Simulation summary

AgNO2 (Imm2, no. 44) | PBE+D3(BJ) | volume: 14.0 Å^3/atom [experimental value: volume = 14.10 Å³/atom (diffraction)]
B2GdO6Rb3 (Pnnm, no. 58) | PBE+U | volume: 16.5 Å^3/atom
intermetallic PtSn4 (Ccce, no. 68), (001)-plane biaxial strain: +0.5% | DFT (r2SCAN) | volume: 24.1 Å^3/atom [experimental value: unstrained PtSn4 (Ccce): volume = 23.39 Å³/atom (diffraction)]
RbAgCuBr4 (I-4m2) | DFT-PBEsol | volume: 34.3 Å^3/atom
ordered Ge0.375Si0.625 (P3m1, no. 156) | PET-OMat-S (machine-learned potential) | volume: 21.5 Å^3/atom
CdHgSeTe (P3m1, no. 156) | Stillinger-Weber (force field) | volume: 30.9 Å^3/atom
δ-NW | DFT (r2SCAN) | volume: 10.2 Å^3/atom [experimental value: volume = 10.23 Å³/atom (diffraction)]
O4SiZr (P21/c, no. 14) | rigid-ion Morse (force field) | volume: 10.5 Å^3/atom [experimental value: O4SiZr (I41/amd): volume = 10.86 Å³/atom (diffraction)]
intermetallic Ni3Pd3Al2 (R3m, no. 160), under 20 GPa | DFT-PBEsol | volume: 11.7 Å^3/atom
As3Ga5InP3 (Cm, no. 8) | GFN1-xTB (tight binding) | volume: 23.4 Å^3/atom
ordered Ge0.25Si0.75O2 (Immm, no. 71), (001)-plane biaxial strain: +1.5% | MACE-MPA-0 (machine-learned potential) | volume: 8.7 Å^3/atom
molybdenum cobalt nickel silicide MoCo2NiSi8 (R3m, no. 160) | SevenNet-l3i5 (machine-learned potential) | volume: 13.5 Å^3/atom
Cd2HgSeTe2 (I-4m2, no. 119) | PBEsol+D3(BJ) | volume: 30.9 Å^3/atom
ordered GaP0.2As0.8 (R3m, no. 160), (0001)-plane biaxial strain: +1% | GFN1-xTB (tight binding) | volume: 24.0 Å^3/atom
intermetallic RuCu3 (P-6m2, no. 187) | MACE-MPA-0 (machine-learned potential) | volume: 12.6 Å^3/atom
Al2AsN (P-4m2, no. 115) | DFT-PBEsol | volume: 15.6 Å^3/atom
NbTi3Si4 (Pmmm) | DFT-PBEsol | volume: 14.6 Å^3/atom
CoP (Pnma) | DFT-PBEsol | volume: 11.1 Å^3/atom [experimental value: volume = 11.66 Å³/atom (diffraction)]
europium tin nitride EuSnN2 (P3m1, no. 156) | SCAN | volume: 17.8 Å^3/atom
lithium bismuth sulfide LiBiS2 (P3m1, no. 156), under 6 GPa | DFT-PBEsol | volume: 23.3 Å^3/atom
zirconium nitride ZrN (P63/mmc, no. 194), -2% [1-100] uniaxial strain | DFT-PBE | volume: 12.0 Å^3/atom [experimental value: unstrained ZrN (Fm-3m): volume = 11.99 Å³/atom (diffraction)]
Mg2TiSiO6 (R3) | DFT-PBE | volume: 9.9 Å^3/atom
cubic AsGa, (110)-plane biaxial strain: +1.5% | GFN1-xTB (tight binding) | volume: 24.6 Å^3/atom [experimental value: unstrained AsGa (F-43m): volume = 22.59 Å³/atom (diffraction)]
B20 CoGe (P213, no. 198) | SevenNet-l3i5 (machine-learned potential) | volume: 12.5 Å^3/atom